[r2SCAN] MnFe2Ga (I4/mmm): DOS within ~0.4 eV of E_F = 0.926 states/eV per atom, spin polarization near E_F = -28.49 %, maximum site-projected spin moment = 3.469 μ_B
[MS2] SnSi2CGe2 (P3m1), under 2 GPa pressure: calculated band gap = 0.00 eV
[MACE-MPA-0 (machine-learned potential)] rock-salt YSe: cell volume per atom = 24.1 A^3/atom; vs experimental value: volume 23.76 Å³/atom (diffraction)
[MACE-MPA-0 (machine-learned potential)] Co3Pd (P-6m2): bulk modulus B_0 = 190 GPa
[PBEsol] Si4C3Ge (Amm2): cell volume per atom = 12.5 A^3/atom
[HSE06] Bi2FeAlO6 (Pmm2) (remark: not the ground state): total magnetic moment per atom = 0.50 Bohr magnetons per atom
[r2SCAN] ordered Cd0.8Zn0.2Te (Imm2): calculated minimum direct band gap = 1.214 eV; vs experimental value: Cd0.8Zn0.2Te (alloy, F-43m): optical gap 1.57 eV (300 K, transmission cut-on energy, optical transmission)
[PBEsol] Ge3Si3N8 (P-6), +0.5% uniaxial strain along [0001]: lowest Γ-point phonon frequency excluding acoustic modes (imaginary reported as negative) = 135.8 cm-1, average ε_∞ = 4.735
[r2SCAN] PbVP2O8 (C2/c): total magnetic moment per atom = 0.08 Bohr magnetons per atom
[SevenNet-0+D3(BJ) (machine-learned potential)] ZnSnP2 (Pmn2_1): E − E(I-42d ordering) = 51.73 meV/atom
[PBE] SnSi5C6 (Cm), (001)-plane biaxial strain: -1.2%: electron band mass = 0.29 m_0
[PBE0@PBE] SnGeO3 (C2/m), (001)-plane biaxial strain: +1.5%: calculated minimum direct band gap = 2.430 eV
[PBE] LiAuO (Fddd), under 10 GPa pressure: maximum distance from Au to its first-shell neighbors = 2.082 Å, volume change = -10.83 %
[PET-OMat-S (machine-learned potential)] TlBiS2 (R-3m) (remark: without LO-TO splitting): top zone-centre optical mode = 236 cm-1
[PBEsol] K5SrCaP3 (I-4m2): calculated minimum direct band gap = 0.388 eV
[PBEsol] normal spinel NiAl2O4 (remark: without LO-TO splitting): top zone-centre optical mode = 738 cm-1; vs experimental value: NiAl2O4 (alloy, Fd-3m): highest zone-centre phonon 748 cm⁻¹ (nanostructure, Raman)
[r2SCAN] Nb5N6 (P6_3/mcm): DOS within ~0.4 eV of E_F = 0.312 states/eV per atom
[PBEsol] ScGaZnO4 (R3m): electron band mass = 0.33 m_0
[SevenNet-0 (machine-learned potential)] ordered Hf0.75Zr0.25S2 (Pmm2): heat of formation = -1.39 eV/atom
[GW (G0W0 from LDA)] Li2SnN2 (P-3m1), +1% uniaxial strain along [0001]: calculated minimum direct band gap = 3.276 eV
[PBEsol] CoTi (Pm-3m) (remark: doubtful): total magnetic moment per atom = 0.36 Bohr magnetons per atom
[r2SCAN] marcasite FeS2 (Pnnm), +0.8% uniaxial strain along [001]: cell volume per atom = 13.6 A^3/atom; vs experimental value: unstrained FeS2 (Pnnm): volume 13.61 Å³/atom (diffraction)
[LDA] Cd2MnSeTe2 (Imm2), (001)-plane biaxial strain: -3%: maximum site-projected spin moment = 4.666 μ_B
[LDA] TiV4Si3 (I4/mcm), +3% equibiaxial strain in (001), other strain components zero (remark: doubtful: the average over energy may be far from the value at the Fermi level itself, and can even change the other way): DOS within ~0.4 eV of E_F = 0.886 states/eV per atom